[PBEsol] SnSi3 [Fmm2], (010) surface, 4.8 Å film, hydrogen-capped: IP = 5.00 eV
[PBEsol] YScN2 [C2/m], (010) surface, 5.0 Å film: avg. NN distance rNN = 2.152 angstrom, height difference between the highest and lowest nuclei in the film = 3.268 angstrom, separation of the closest pair of atoms = 2.025 angstrom
[SevenNet-l3i5 (machine-learned potential)] Sr2HfTiO6 [I4/m], K atom occupying a Sr lattice site, 1 in 6: ΔE_sub = 4.01 eV
[PBE] normal spinel Mg2TiO4, neutral missing Mg atom, 28-atom cell: average outward movement of the atoms coordinating the defect site = 0.147 angstrom, max. displacement of host atoms = 0.167 angstrom
[HSE06@PBE] Na4H3F [P4/mmm], (110) facet, 7.1 Å film: calculated energy band gap = 4.30 eV
[LDA] NbS2 [P63mc], isolated sheet, 2 layers: mean density of states in a window of roughly ±0.2 eV centred on EF = 0.577 states/eV per atom
[PBEsol] Zn4CdS5 [I-4m2], Li atom occupying a Zn lattice site (site 1 of 2), 12.5% Li: length of lattice vector a = 3.831 angstrom, lattice constant c = 27.57 angstrom, average bond length at the dopant site (4 nearest neighbors) = 2.363 angstrom, change in average atomic volume = -0.259 %
[PBEsol] β-AuSe: length of lattice vector a = 7.813 angstrom, b lattice parameter = 3.734 angstrom, lattice constant c = 6.454 angstrom, crystal density = 10.34 g/cm^3, avg. NN distance rNN = 2.463 angstrom, β angle of the conventional unit cell = 109.6 deg [experimental value: a = 8.355, b = 3.663, c = 6.262 Å (X-ray diffraction, on the paper's own axes)]
[PBE] alpha-cristobalite GeO2, (001) facet, 7.3 Å film: conduction band minimum below the vacuum level = 5.96 eV
[PBE] InBP2 [R3m], (11-20) surface, 3.6 Å film: conduction band minimum below the vacuum level = 4.24 eV
[PBEsol] BaSnS2 [P21/c], (010) facet, 18.0 Å film: avg. NN distance rNN = 2.688 angstrom, height difference between the highest and lowest nuclei in the film = 15.13 angstrom, separation of the closest pair of atoms = 2.521 angstrom
[PET-MAD-S 1.6 (machine-learned potential)] IrPtSi2 [P21/m]: cell volume per atom = 14.7 Å3/atom